DFT results

In4Ga2Se5S (P3m1) by HSE06+D3 -> calculated min. direct gap 1.351 eV
ZrSi3CGe3 (P3m1) by GFN1-xTB (tight binding) -> calculated min. direct gap 1.026 eV
hexagonal SiO₂ (P6₂22), uniaxial strain ε = -0.8% along [0001] by r²SCAN -> calculated min. direct gap 6.523 eV; vs experiment: unstrained SiO2 (P42/mnm): optical gap = 8.75 eV (single crystal, 290 K, optical absorption threshold)
cubic beryllium cadmium sulfide (BeCd₃S₄) (P-43m) by HSE -> calculated min. direct gap 2.781 eV
Ag2ZnSnSeTe3 (Cm) by HSE -> calculated min. direct gap 0.350 eV
CsAuHgSe2 (Cmme) by evGW@r²SCAN -> calculated min. direct gap 2.909 eV
monoclinic AgC₅N₆H₃ (P2₁/c) by LDA -> calculated min. direct gap 1.661 eV
orthorhombic BeSiN2 (Pna21), -1.5% biaxial strain in the (010) plane, other dimensions held by HSE -> calculated min. direct gap 6.693 eV, hole eff. mass (directional harmonic avg.) 0.719 m_0, strain energy 7.631 meV/atom, average in-plane stress (σxx + σyy)/2 (tensile > 0) -9.862 GPa
rhombohedral titanium platinum nickel silicide (Ti₂PtNiSi₂) (R3m) by LDA -> calculated min. direct gap 1.238 eV
okayamalite (Ca₂B₂SiO₇), uniaxial strain ε = +2% along [100] by PBE0 -> calculated min. direct gap 8.461 eV
triclinic C₉H₇N₅ (P-1) by GGA-PBEsol -> calculated min. direct gap 3.745 eV
hexagonal BiSF (P6₃mc) by optB88-vdW -> calculated min. direct gap 1.882 eV
tetragonal Be₂Zn₃SSe₄ (I-4m2) by HSE -> calculated min. direct gap 3.097 eV
tetragonal Sr₄PBiS (I4mm), at 2 gigapascals by GLLB-SC -> calculated min. direct gap 1.911 eV
monoclinic silver palladium mercury chloride (Ag₂PdHg₂Cl₈) (C2/m) by r²SCAN+rVV10 -> calculated min. direct gap 1.375 eV
tetragonal Zn₂OSe (P4/nmm) by HSE -> calculated min. direct gap 1.805 eV
monoclinic C₃HClTe₃ (P2₁/c), at 2 gigapascals by DSH -> calculated min. direct gap 1.702 eV
triclinic C₄H₉NO₂Se (P-1) by r²SCANh -> calculated min. direct gap 5.133 eV
triclinic C₃₁H₂₇NO (P1), -1.2% (100) biaxial strain by HSE06+D3(BJ) -> calculated min. direct gap 2.747 eV
tetragonal PbGeSi₄N₈ (I-4) by RS-DDH -> calculated min. direct gap 3.727 eV
trigonal zirconium titanium sulfide (Zr₂TiS₆) (P-31m) by r²SCAN+rVV10 -> calculated min. direct gap 1.257 eV
Na2SrO2 (P-3m1) by M11 -> calculated min. direct gap 9.374 eV
triclinic strontium selenide (Sr₂Se₃) (P-1) by GGA-PBEsol -> calculated min. direct gap 1.070 eV
rhombohedral rubidium tantalum chloride (RbTaCl₆) (R-3m) by HSEsol -> calculated min. direct gap 4.009 eV